Computed values

Compound & Symmetry & Case & Method & Remark & Result & expt. \\
\hline
AgCuScY(110) surface & F-43m, No. 216 & 7.2 Å film & HSE06 & - & calculated electronic band gap 0.00 eV & - \\
Sr2InNbO6 & P21/c & (010) surface, 5.8 Å film & r2SCAN & - & conduction band minimum below the vacuum level 1.72 eV & - \\
CsCu$_3$O$_2$ & P-3m1, No. 164 & platinum substituting for copper, 5.56% Pt & r2SCAN & - & cell parameter a 5.109 Å; c-axis length 5.611 Å; ⟨d⟩ from the doped site to its 2 NNs 2.030 Å; relative variation of the volume per atom 0.464 % & - \\
Cs$_2$F$_4$Hg(001) surface & I4/mmm, No. 139 & 7.1 Å film & HSE06 & - & calculated min. direct gap 5.322 eV & - \\
ZrZn3 & P63/mmc & (0001) surface, 8.6 Å film & MS-B86bl & - & work function 3.71 eV & - \\
Cu$_6$Pd & R-3m, No. 166 & silver substituting for copper (site 3 of 3), 1 in 24 & r2SCAN & - & DOS near E$_F$ (about ±0.4 eV) 0.287 states/eV per atom & - \\
Ni$_3$Si & P6$_3$/mmc, No. 194 & iron substituting for nickel, 1 in 18 & r2SCAN & - & substitution energy E$_{sub}$ 0.52 eV & - \\
BaCaGaIr & R3m, No. 160 & neutral gallium-on-iridium antisite defect, 28-atom cell, from the pure elements & r²SCAN+SOC & doubtful: it includes the strain energy of another functional's geometry & ΔE$_f$ 0.32 eV & - \\
InNaSe$_2$(11-20) surface & R-3m, No. 166 & 9.9 Å film & PBEsol & - & surface energy γ 0.45 J m⁻² & - \\
RhNi3Cu3 & Cm & - & PBEsol+DMFT & - & long-time d-shell moment in the paramagnet (maximum over sites) 0.344 μ_B; maximum instantaneous local moment of a d shell 1.266 μ_B; mass enhancement m*/m 1.927 & - \\
Zr3Ta2AlC2 & P3m1 & neutral Ta vacancy (site 1 of 2), 32-atom cell, from the pure elements & HSE06 & doubtful: it includes the strain energy of another functional's geometry & ΔE$_f$ 3.75 eV & - \\
C54 Ge$_2$Ti(010) surface & Fddd, No. 70 & 8.5 Å film & LDA & - & calculated electronic band gap 0.00 eV & bulk Ge2Ti (Fddd): band gap 0 eV (metallic, no gap) \\
CsCl-type IrSc(110) surface & - & 9.0 Å film & rVV10 & doubtful: it includes the strain energy of another functional's geometry & surface energy γ 1.96 J m⁻² & - \\
AgInZr$_2$(110) surface & P4/mmm, No. 123 & 4.4 Å film & r2SCAN & - & DOS near E$_F$ (about ±0.2 eV) 1.420 states/eV per atom & - \\
Hg2Zn5S6Se & P1 & neutral Hg vacancy (next to 2 S and 2 Se), 28-atom cell, from the pure elements & PET-OMat-S (machine-learned potential) & - & ΔE$_f$ 1.78 eV & - \\
GeS$_2$ & Fdd2, No. 43 & - & PBEsol & - & cell volume per atom 27.5 Å3/atom & volume 24.82 Å³/atom (diffraction) \\